DFT results

compound	symmetry	case	method	result	experiment
BaCu4As2	R-3m, #166	-0.8% biaxial strain in the (0001) plane	r2SCAN	cell length a 4.157 Å; c 24.84 Å; ρ_calc 7.252 g/cm³; average nearest-neighbour interatomic distance 2.564 Å; d_min(Cu–first shell) 2.440 Å; maximum first-shell bond length around copper 3.085 Å	unstrained BaCu4As2 (R-3m): a = 4.234, c = 24.475 Å (diffraction)
SbSO	I4/mmm, #139	-	r2SCAN	cell length a 3.817 Å; c 14.30 Å; ρ_calc 5.414 g/cm³; average nearest-neighbour interatomic distance 2.196 Å	-
Mg3S2Se	P63mc, #186	at 2 GPa	r2SCAN	cell length a 4.043 Å; c 19.46 Å; ρ_calc 2.604 g/cm³; average nearest-neighbour interatomic distance 2.441 Å; ⟨dNN⟩ (Mg site, 4-fold coordination) 2.463 Å	-
ordered Hf0.6Ti0.4O2	R-3m, #166	-	r2SCAN	cell length a 3.515 Å; c 42.42 Å; ρ_calc 8.684 g/cm³; average nearest-neighbour interatomic distance 2.105 Å	-
FeCoNi5	R3m, #160	-	r2SCAN	cell length a 2.468 Å; c 42.65 Å; ρ_calc 9.040 g/cm³; average nearest-neighbour interatomic distance 2.467 Å	-
C19Cr2Fe3O19Sb2	P-1, #2	-2% uniaxial strain along [010]	r²SCAN+rVV10	cell length a 8.839 Å; b-axis lattice constant 9.965 Å; c 15.80 Å; ρ_calc 2.567 g/cm³; average nearest-neighbour interatomic distance 1.278 Å; d_min(C–first shell) 1.142 Å	C19Cr2Fe3O19Sb2 (P-1): a = 9.105, b = 10.458, c = 16.242 Å (single crystal, 293 K, single-crystal X-ray diffraction, on the paper's own axes)
FeNi9Cu2	P4/mmm, #123	-	r2SCAN	cell length a 3.512 Å; c 10.47 Å; ρ_calc 9.141 g/cm³; average nearest-neighbour interatomic distance 2.471 Å; d_min(Fe–first shell) 2.470 Å; maximum first-shell bond length around iron 2.483 Å	-
RuO4	C2/c, #15	+1.5% uniaxial strain along [100]	r²SCAN+D3(BJ)	cell length a 9.281 Å; b-axis lattice constant 4.295 Å; c 8.264 Å; ρ_calc 3.736 g/cm³; average nearest-neighbour interatomic distance 1.688 Å; d_min(Ru–first shell) 1.688 Å	unstrained RuO4 (monoclinic, C2/c): density = 3.29 g/cm³ (relative density)